Task: estimate the HSE06+D3 result for Sb3ScSe4Te2 (Cm) (under uniaxial strain of -2% in the [010] direction).
Answer: cell length a 20.24 angstrom, unit cell dimension b 3.934 angstrom, lattice parameter c 7.306 angstrom, density 5.632 g/cc, mean NN distance 2.711 angstrom and min. Se–1NN distance 2.641 angstrom

Q: What does r2SCAN give for Al2LaO6Y (Imm2)?
A: The cell length a is 5.297 angstrom, the unit cell dimension b is 7.481 angstrom, the lattice parameter c is 5.318 angstrom, the density is 5.954 g/cc, the mean NN distance is 1.983 angstrom and the min. La–1NN distance is 2.362 angstrom.

Q: What does PBEsol give for Co10Mn8NiPd (I4/mmm) (-2.4% (001) biaxial strain)?
A: The cell length a is 3.857 angstrom, the lattice parameter c is 29.46 angstrom, the density is 9.046 g/cc, the mean NN distance is 2.402 angstrom, the min. Ni–1NN distance is 2.549 angstrom and the longest Ni–neighbour distance in the first coordination sphere is 3.014 angstrom.

Q: What does r2SCAN give for Ti2W7 (P-3m1) (under uniaxial strain of +2.4% in the [1-100] direction)?
A: The cell length a is 4.554 angstrom, the lattice parameter c is 8.155 angstrom, the density is 15.97 g/cc, the mean NN distance is 2.684 angstrom, the min. Ti–1NN distance is 2.717 angstrom and the longest Ti–neighbour distance in the first coordination sphere is 3.194 angstrom.

Q: What does PBEsol give for Pd3V (P63/mmc)?
A: The cell length a is 5.424 angstrom, the lattice parameter c is 4.417 angstrom, the density is 10.93 g/cc, the mean NN distance is 2.677 angstrom, the min. Pd–1NN distance is 2.671 angstrom and the longest Pd–neighbour distance in the first coordination sphere is 2.753 angstrom.

Task: estimate the PBEsol result for GeMn6Si3 (R3m) (at a pressure of 12 GPa).
Answer: cell length a 4.830 angstrom, lattice parameter c 17.48 angstrom, density 6.863 g/cc, mean NN distance 2.377 angstrom, min. Si–1NN distance 2.361 angstrom and longest Si–neighbour distance in the first coordination sphere 2.452 angstrom

Experiment gives Ge4La3Rh4 (Immm) a = 4.175, b = 4.241, c = 25.234 Å (X-ray diffraction, on the paper's own axes). Experiment gives unstrained Ge4La3Rh4 (U3Ni4Si4 type, Immm) a density of 8.32 g/cm³.
Task: estimate the r2SCAN result for Ge4La3Rh4 (Immm) (+3% (001) biaxial strain).
Answer: cell length a 4.318 angstrom, unit cell dimension b 4.373 angstrom, lattice parameter c 24.63 angstrom, density 7.991 g/cc, mean NN distance 2.673 angstrom and min. Ge–1NN distance 2.449 angstrom

Task: estimate the r2SCAN result for C4Ge3 (C2/m).
Answer: cell length a 13.78 angstrom, unit cell dimension b 3.144 angstrom, lattice parameter c 7.818 angstrom, density 5.648 g/cc, mean NN distance 1.731 angstrom and β (conventional cell) 112.5 °

Q: What does r²SCAN+D3(BJ) give for HfZr3S8 (C2/m)?
A: The cell length a is 24.22 angstrom, the unit cell dimension b is 3.658 angstrom, the lattice parameter c is 6.333 angstrom, the density is 4.345 g/cc, the mean NN distance is 2.551 angstrom and the β (conventional cell) is 105.2 °.

Measurements on As4S3 (Pnma) find a = 9.12, b = 7.99, c = 10.1 Å (diffraction, on the paper's own axes). Measurements on unstrained As4S3 (dimorphite, Pnma) find a density of 3.58 g/cm³ (measured density).
Task: estimate the HSE06+D3 result for dimorphite (As4S3) (Pnma) (+0.5% biaxial strain in the (001) plane).
Answer: cell length a 9.400 angstrom, unit cell dimension b 8.196 angstrom, lattice parameter c 10.54 angstrom, density 3.239 g/cc, mean NN distance 2.213 angstrom and min. S–1NN distance 2.208 angstrom

Q: What does HSE06 give for Ge2SSeSn2Te2 (Pm)?
A: The cell length a is 7.208 angstrom, the unit cell dimension b is 4.162 angstrom, the lattice parameter c is 7.645 angstrom, the density is 5.713 g/cc, the mean NN distance is 2.772 angstrom and the β (conventional cell) is 108.4 °.

Task: estimate the PBEsol result for RhSn5U (P4/mmm).
Answer: cell length a 4.563 angstrom, lattice parameter c 7.634 angstrom, density 9.764 g/cc and mean NN distance 2.885 angstrom

Task: estimate the r2SCAN result for Hg5SSeTe3 (R3m).
Answer: cell length a 4.512 angstrom, lattice parameter c 55.22 angstrom, density 7.658 g/cc, mean NN distance 2.714 angstrom, min. Te–1NN distance 2.807 angstrom and longest Te–neighbour distance in the first coordination sphere 2.842 angstrom

Q: What does HSE06 give for Ag2As2AuK3 (C2/m)?
A: The cell length a is 10.72 angstrom, the unit cell dimension b is 6.015 angstrom, the lattice parameter c is 8.030 angstrom, the density is 4.966 g/cc and the mean NN distance is 2.889 angstrom.

Q: What does r²SCAN+D3(BJ) give for Se6Sn2V (C2/m) (under uniaxial strain of +1% in the [010] direction)?
A: The cell length a is 19.72 angstrom, the unit cell dimension b is 3.742 angstrom, the lattice parameter c is 5.917 angstrom, the density is 5.796 g/cc, the mean NN distance is 2.613 angstrom and the min. V–1NN distance is 2.540 angstrom.

Task: estimate the HSE06 result for MgV2P2O10 (C2/m).
Answer: cell length a 8.847 angstrom, unit cell dimension b 6.362 angstrom, lattice parameter c 6.339 angstrom, density 3.303 g/cc, mean NN distance 1.580 angstrom and β (conventional cell) 101.2 °